{"formula": "MnFePtNi", "sg": "Cmmm, #65", "case": "under 3 GPa pressure", "xc": "LDA", "volume [Å³/atom]": 11.4}
{"formula": "TiCoAl₂", "sg": "P4/mmm, #123", "xc": "GGA-PBE", "volume [Å³/atom]": 13.9}
{"formula": "SrSnO₃", "sg": "R-3, #148", "case": "uniaxial strain ε = -3% along [0001]", "xc": "PBE+D3", "volume [Å³/atom]": 15.0, "observed": "unstrained SrSnO3 (Pnma): volume 13.13 Å³/atom (diffraction)"}
{"formula": "skutterudite CoAs₃", "xc": "r²SCAN", "volume [Å³/atom]": 17.2, "observed": "volume 17.26 Å³/atom (diffraction)"}
{"formula": "HfSSe", "sg": "P3m1, #156", "xc": "LDA", "volume [Å³/atom]": 21.8}
{"formula": "CsCu₂Br₃", "sg": "Cmcm, #63", "xc": "WC", "remark": "doubtful: it relaxed to a cell whose proportions differ from the given one's by over 8%", "volume [Å³/atom]": 28.1, "observed": "volume 29.52 Å³/atom (diffraction)"}
{"formula": "ordered Ge₁.₅Si₁.₅N₄", "sg": "P-6, #174", "xc": "GGA-PBE", "volume [Å³/atom]": 11.6}
{"formula": "Pb2ZrNbO6", "sg": "I4mm", "xc": "MACE-MPA-0 (machine-learned potential)", "volume [Å³/atom]": 14.8}
{"formula": "ScFeRh", "sg": "Imma", "case": "-3% biaxial strain in the (001) plane", "xc": "PET-OMat-S (machine-learned potential)", "volume [Å³/atom]": 14.8}
{"formula": "CoRuGeSi", "sg": "Pm", "xc": "PET-OMat-S (machine-learned potential)", "volume [Å³/atom]": 13.5}
{"formula": "ordered Hf₀.₇₅Ti₀.₂₅O₂", "sg": "P-43m, #215", "xc": "LDA", "volume [Å³/atom]": 10.3}
{"formula": "TiN", "case": "uniaxial strain ε = -1% along [001]", "xc": "MEAM (force field)", "volume [Å³/atom]": 9.5, "observed": "unstrained TiN (Fm-3m): volume 9.51 Å³/atom (diffraction)"}